DFT results

Ca1 Mg6 Pr1 (space group P-6m2) by DFT-PBEsol => calculated band gap 0.00 eV
As4 Bi1 La5 (space group R-3m), (11-20) surface plane, 8.7 Å thick film by hybrid DFT (HSE06) => calculated band gap 0.33 eV
B2 Ga3 N1 P4 (space group R3m) by HISS+SOC => calculated band gap 0.80 eV
ZnSbI (space group P21/m) by DFT (LDA) => calculated band gap 0.39 eV
Al5 As3 Se3 (space group Pmm2) by hybrid DFT (HSE06) => calculated band gap 2.12 eV
In1 Pt1 Rh1 Sc1, (100)-oriented slab, ≈11 Å thick, In → Sn substitution at the outermost In sites by hybrid DFT (HSE06) => calculated band gap 0.00 eV
ScBiS3 (space group P21/m), (100) surface, 6.1 Å film by DFT (r2SCAN) => calculated band gap 1.88 eV
ordered Hf$_{0.4}$Zr$_{0.6}$C (space group C2/m), (100) surface plane, 19.0 Å thick film by HISS => calculated band gap 0.00 eV
At2 Pb1 (space group R-3m), isolated sheet, 1 monolayer by DFT (LDA) => calculated band gap 1.95 eV
ordered Ge$_{0.25}$Si$_{0.75}$ (space group Pmmn) by HSE12 => calculated band gap 1.33 eV
Ru, (10-11) surface plane, 4.1 Å thick film by hybrid DFT (HSE06) => calculated band gap 0.00 eV; vs observed: bulk Ru (P63/mmc): band gap 0 eV (a metal, no gap)
In1 Se3 (space group P1) by HSE06+D3 => calculated band gap 1.55 eV
Cr1 Fe3 Sb4 (space group P-3m1), (10-10) surface plane, 3.4 Å thick film by HSEsol => calculated band gap 0.00 eV
Ag2 F6 Ga1 Pd1 (space group P-1), (110) surface plane, 6.5 Å thick film by hybrid DFT (HSE06) => calculated band gap 0.00 eV
As2 Ba1 Fe1 Rh1 (space group I-4m2) by hybrid DFT (HSE06) => calculated band gap 0.00 eV
V2 W7 (space group P-3m1), (10-10) surface plane, 15.2 Å thick film by HSEsol => calculated band gap 0.00 eV